At the SevenNet-0 (machine-learned potential) level, orthorhombic Cu$_5$Ge (Cmmm, No. 65) shows a V/N of 12.5 Å3/atom.

According to DFT-PBEsol, rhombohedral potassium metaniobate (+2.4% biaxial strain in the (11-20) plane) has a V/N of 13.3 Å3/atom. Measurements on unstrained KNbO3 (P4mm) find a volume of 12.98 Å³/atom (diffraction).

According to DFT-PBEsol, CuS (P63mc) has a V/N of 16.8 Å3/atom. In the lab, CuS (P63/mmc) shows a volume of 17.01 Å³/atom (diffraction).

According to DFT (LDA), C40 chromium disilicide (-0.5% biaxial strain in the (0001) plane) has a V/N of 11.3 Å3/atom. In experiments on unstrained CrSi2 (P6422), the volume is 12.02 Å³/atom (diffraction).

At the hybrid DFT (HSE06) level, orthorhombic PdPtIn$_2$ (Immm, No. 71) shows a V/N of 17.5 Å3/atom.

According to SevenNet-l3i5 (machine-learned potential), SrPt2Hg3 (P6/mmm) has a V/N of 23.1 Å3/atom.

At the PET-MAD-S 1.6 (machine-learned potential) level, monoclinic Sr$_5$SeS$_3$Te (Cm, No. 8) shows a V/N of 30.1 Å3/atom.

At the DFT-PBEsol level, monoclinic MgP$_4$ (magnesium tetraphosphide) (P2$_1$/c, No. 14) (at 7.5 GPa) shows a V/N of 17.5 Å3/atom. As measured, MgP4 (P21/c) at ambient pressure has a volume of 19.46 Å³/atom (diffraction).

According to hybrid DFT (HSE06), tetragonal Rb$_2$CsTeH (P4/mmm, No. 123) has a V/N of 37.9 Å3/atom.

At the DFT (LDA) level, alpha-platinic oxide (P$\bar{3}$m1, No. 164) shows a V/N of 11.1 Å3/atom.

According to DFT (LDA), orthorhombic ZrCoZn (Cmcm, No. 63) has a V/N of 14.5 Å3/atom.

At the DFT (r2SCAN) level, hexagonal BeCuP (P6$_3$mc, No. 186) shows a V/N of 13.5 Å3/atom.